formula  symmetry  case  functional  remark  result  experiment
Y12Ni6Pb  Im-3  -  r²SCAN  -  density 5.82 g/cc; energy relative to competing phases -8 meV per atom; cohesive energy 4.59 eV/atom; density of states at the Fermi energy 0.85 per eV per atom  -
CrTiO4  I41/amd  -  r2SCAN+U  -  maximum local magnetic moment 1.96 μB; magnetic polarization J 0.44 T; ferromagnetic stabilization energy relative to the lowest competing magnetic order 4 meV per magnetic atom  -
Cu2MgGeTe4  I-42m  (001) surface  r2SCAN+rVV10  -  ionization potential 4.91 eV  -
alpha-P4S4  -  -  r2SCAN+D4  -  calculated band gap 2.23 eV  -
ZnGeO3  Pnma  -  DD-r2SCANH with spin-orbit coupling  -  calculated band gap 5.08 eV  -
AlTi3N4  Pm-3m  -  r²SCAN  -  calculated band gap 0.00 eV  -
ordered Bi2Te1.5S1.5  R3m  -  HSE  without spin-orbit coupling  calculated band gap 0.75 eV  Bi2Te1.5S1.5 (alloy, R-3m): band gap = 0.2 eV (ARPES at 10-80 K)
BaSr2(PO4)2  R-3m  -  HSE  -  lattice thermal conductivity (LTC) along the highest-LTC direction, HSE06-BTE, 300 K 1.25 W/(m K)  -
ReIr3  P6_3/mmc  -  r²SCAN  -  V/N 14.2 Å³/atom  -
Mo5B3  I4/mcm  -  r2SCAN with the coupling to phonons  -  electronic heat capacity coefficient calculated with r2SCAN, after any correction for spin-orbit interaction 15.04 mJ/(mol K²)  -
Sc2PtGe  P2_1/m  -  r²SCAN  -  width of the spectral range with hyperbolic behavior 0.00 eV; C* (CIE L*C*h) 8; lightness L* 77; CIELAB red–green component -1; b* 7; minimum plasma energy over polarizations 0.81 eV  -
ZrFeAl  Amm2  -  r²SCAN  -  G-modulus 78 GPa; elastic modulus 193 GPa  -
calcium-ferrite-type CaGa2O4  Pnma  (100) surface plane  r²SCAN  -  ionization potential 4.36 eV  -
Mg5O2(AsO4)2  P-1  -  r2SCAN+U  -  density 3.54 g/cc  -
ordered MgSn0.5Ge0.5N2  Pc  temperature: 300, bands: hse06, carriers: electrons, doping: 19  perturbation theory (r2SCAN)  -  high-frequency dielectric constant used as input to AMSET 5.1  -
CaPtTeO6  P312  -  r²SCAN  -  max. principal κ_L (300 K, BTE, r2SCAN) 19.40 W/(m K)  -
stannite Cu2CdSiTe4  I-42m  temperature: 600, carriers: electrons, doping: 19  AMSET, without screening, in r2SCAN with spin-orbit coupling  -  AMSET thermopower at n = 10¹⁹ cm⁻³ and T = 600 K -282 uV/K  -
ordered Mg0.75Hg0.25Te  I-42m  -  r2SCAN+rVV10  -  density 4.83 g/cc; energy relative to competing phases 10 meV per atom; cohesive energy 2.83 eV/atom  -
Er3Ni2Ga4  P-6  -  r²SCAN  -  G-modulus 46 GPa; elastic modulus 119 GPa  -
Zr2InN MAX phase  -  -  r²SCAN  -  spin polarization of the current (negative for minority spin) 0.00 %; minimum plasma energy ħω_p over all directions 3.50 eV; highest Drude plasma frequency along any direction 3.80 eV; ρλ product 18.3 10⁻¹⁶ Ω m²; ρλ figure of merit along the optimum axis 17.2 10⁻¹⁶ Ω m²; product of bulk resistivity and mean free path along the least favourable axis 19.0 10⁻¹⁶ Ω m²  -
Ca3Au2Bi  P-3m1  (01-12) surface plane  r2SCAN+rVV10  -  E_vac − E_F 3.12 eV  -
CuZn2GaS4  I-4  temperature: 300  Boltzmann equation in the hybrid HSE06  -  orientation-averaged phonon thermal conductivity at 300 K calculated with the HSE06 hybrid functional 14.56 W/(m K); HSE06 Boltzmann-transport lattice thermal conductivity κ_l along the poorest-conducting direction at 300 K 14.55 W/(m K); ratio of largest to smallest principal lattice thermal conductivity at 300 K from the phonon Boltzmann equation at the HSE06 level 1.00; HSE06 mean relative line width of the phonon modes at 300 K from the Peierls-Boltzmann equation 2.40 %; relative coherence contribution to the lattice thermal conductivity at 300 K (BTE, HSE06) 1.00 %  -
elpasolite Cs2NaBiBr6  -  -  HSE  -  calculated band gap 3.87 eV  -
ilmenite-type CaPbO3  -  -  r2SCAN+U  -  formation energy per atom -2.05 eV/atom  -
Ta3Se4  P6_3/m  -  r²SCAN  -  total magnetic moment per atom 0.00 μ_B/atom  -
Nb6FeAl  Pm-3  -  r²SCAN  -  ⟨ε_2^inter⟩ (λ = 800–2500 nm) 73.8; spectrally averaged (700–1350 nm) volume-normalised absorption of a small nanosphere in water 2.86 μm² per μm³; spectrally averaged (400–700 nm) volume-normalised absorption of a small nanosphere in water 11.8 μm² per μm³  -
Pb9(ClO4)2F16  R-3  -  DD-r2SCANH with spin-orbit coupling  -  difference between the lowest direct and fundamental band gaps (E_dir − E_g) in DD-r2SCANH 0.07 eV  -
CeHf3O8  P-1  -  HSE  -  calculated band gap 3.96 eV  -
CuCdGaS3  Cc  temperature: 600, bands: hse06, carriers: holes, doping: 19  phonons at Γ and the response to a field (r2SCAN+rVV10)  -  low-frequency dielectric constant used as input to AMSET 10.0; effective polar phonon frequency in energy units 34 meV  -
Sc3Sb2Se  Immm  (010) surface plane  r2SCAN+rVV10  -  E_vac − E_F 3.59 eV  -
rhombohedral LaGaO3  R-3c  -  r2SCAN with independent particles and HSE06's gap, at 589 nm  -  birefringence Δn at 589 nm for a photon energy below the direct gap 0.048; index of refraction at λ = 589 nm (if hν is below the direct bandgap) 2.10  -
Zr5C3As2  R-3m  -  r²SCAN  -  V/N 15.8 Å³/atom  -